First-principles data

| Crystal | Symmetry | Case | Theory | Remark | Result | lab value |
|---|---|---|---|---|---|---|
| LiCaAlAs2 | Pmmm, #47 | - | GGA-PBE | - | formation energy from the elements -0.3 eV atom⁻¹ | - |
| PtCoNiPdSi8 | R3m, #160 | - | GGA-PBE | - | electronic DOS in a window of about ±0.4 eV centered on the Fermi energy 0.237 states/eV per atom | - |
| Si5C4Ge | Cm, #8 | +0.5% uniaxial deformation along [100] | GGA-PBE | - | atomic volume 12 A^3/atom | - |
| Li2SO3 | Cc, #9 | - | WC | doubtful: it includes the strain energy of another functional's geometry | formation energy from the elements -1.8 eV atom⁻¹ | Li2SO3 (phase not stated): formation enthalpy -1169 kJ/mol |
| PdNiAg2 | Pmmm, #47 | ferromagnetic | GGA-PBE | - | formation energy from the elements 0.1 eV atom⁻¹ | - |
| ZrTiC2 | Pmmn, #59 | - | GGA-PBEsol | - | mass density 6.039 g cm⁻³; mean nearest-neighbour distance 2.182 Å; a-axis length 3.274 Å; b-axis lattice constant 4.820 Å; c-axis length 5.685 Å; mean distance between the carbon site and the 8 closest atoms 2.289 Å | - |
| CoAg2Al | R-3m, #166 | - | PET-OMat-S (machine-learned potential) | - | atomic volume 16 A^3/atom | - |
| Al4PAs2Sb | Pmm2 | - | LDA | - | electron effective mass m* 0.26 m_e | - |
| TaNi3Cu3Ga | Pmmm | - | MACE-MPA-0 (machine-learned potential) | - | minimum optical phonon frequency ω_min at the Γ point (imaginary modes negative) 96.83 cm^-1 | - |
| cubic perovskite LiBaH3 | - | - | r²SCAN | - | Poisson's ratio (Voigt–Reuss–Hill average) 0.114; vL (polycrystal) 4.968 km s⁻¹; transverse elastic wave velocity in the polycrystal 3.280 km s⁻¹; ΘD (elastic) 454.9 K | - |
| Sc3CoC4 | Immm, #71 | (001) in-plane biaxial strain of +2% | GGA-PBE | - | largest Co–ligand distance in the first coordination shell 2.081 Å; strain perpendicular to the (001) plane -1.052 % | - |
| wurtzite BN | - | - | PET-OMat-S+D3(BJ) (machine-learned potential) | - | formation energy from the elements -1.3 eV atom⁻¹ | formation enthalpy -263.2 kJ/mol, or -1.364 eV/atom (powder, 298.15 K, fluorine bomb calorimetry) |
| AuBiP2O7 | C2, #5 | - | GGA-PBEsol | doubtful | harmonic mean of the directional hole effective masses 2.574 m_e | - |
| TiWCoAl3 | Amm2, #38 | - | GGA-PBEsol | - | electronic DOS in a window of about ±0.2 eV centered on the Fermi energy 0.656 states/eV per atom; spin polarisation near the Fermi level -20.87 %; largest local magnetic moment (spin contribution) 0.395 Bohr magnetons | - |
| PtAgRu4 | P4/mmm, #123 | - | GGA-PBE | - | electronic DOS in a window of about ±0.2 eV centered on the Fermi energy 1.627 states/eV per atom; spin polarisation near the Fermi level 10.03 %; largest local magnetic moment (spin contribution) 0.653 Bohr magnetons | - |
| Mg4MnNi3O8 | R-3m, #166 | - | PBE+U | - | atomic volume 10 A^3/atom | - |
| KB12Si | P4/mmm | - | SevenNet-l3i5 (machine-learned potential) | without LO-TO splitting | ω_max(Γ) 1290 cm^-1 | - |
| TiNbCo2Si2 | P21/m, #11 | - | PET-OMat-S (machine-learned potential) | - | formation energy from the elements -0.8 eV atom⁻¹ | - |
| B2NSb | P-6m2, #187 | - | PW91 | - | calculated bandgap 0.0 eV | - |
| HfSnS2Se2 | - | sheet | MS2 | doubtful: it includes the strain energy of another functional's geometry | formation energy from the elements -0.9 eV atom⁻¹ | - |
| Ge3Si | R3m | -1.2% biaxial strain in the (11-20) plane | GFN1-xTB (tight binding) | - | minimum optical phonon frequency ω_min at the Γ point (imaginary modes negative) 54.16 cm^-1 | - |
| Sc2AlN3 | C2/m, #12 | - | GGA-PBE | - | electron effective mass m* 0.28 m_e | - |
| HfZrMoN3 | P3m1, #156 | (0001) in-plane biaxial strain of -2.4% | optB88-vdW | - | electronic DOS in a window of about ±0.4 eV centered on the Fermi energy 0.396 states/eV per atom | - |
| InGaAsBi | Cm, #8 | - | vdW-DF-C09 | doubtful | electronic DOS in a window of about ±0.2 eV centered on the Fermi energy 0.057 states/eV per atom | - |
| Ba4InNbO8 | C2/m, #12 | - | HSE06@PBE | - | calculated minimum direct band gap 4.791 eV | - |
| V2SnPbH2 | Pmm2, #25 | - | PET-OMat-S (machine-learned potential) | - | atomic volume 14 A^3/atom | - |
| SnGeSi2O8 | Pm | at 2.5 GPa | revPBE+D3(BJ) | - | calculated minimum direct band gap 2.181 eV | - |
| Au3AgCuIn | P-6m2 | at 2.5 GPa | GGA-PBEsol | - | electronic DOS in a window of about ±0.2 eV centered on the Fermi energy 0.283 states/eV per atom | - |
| B2 RuHf | Pm-3m | - | revPBE | - | electronic DOS in a window of about ±0.2 eV centered on the Fermi energy 0.230 states/eV per atom; ⟨vF⟩ 6.690 10⁵ m/s; Hill-averaged shear modulus GH 97.19 GPa; Hill Young's modulus EH 250.1 GPa; second-order elastic constant C11 365.9 GPa; second-order elastic constant C12 110.0 GPa | - |
| HfTa | Cmmm, #65 | fixed TiTa cell | GGA-PBEsol | - | compression modulus 227 GPa | - |
| InSbSe2Te | R3m, #160 | - | MACE-MPA-0+D3(BJ) (machine-learned potential) | - | atomic volume 28 A^3/atom | - |
| HfMoC | P3m1, #156 | - | GGA-PBEsol | - | electronic DOS in a window of about ±0.2 eV centered on the Fermi energy 0.666 states/eV per atom; ⟨vF⟩ 2.135 10⁵ m/s | - |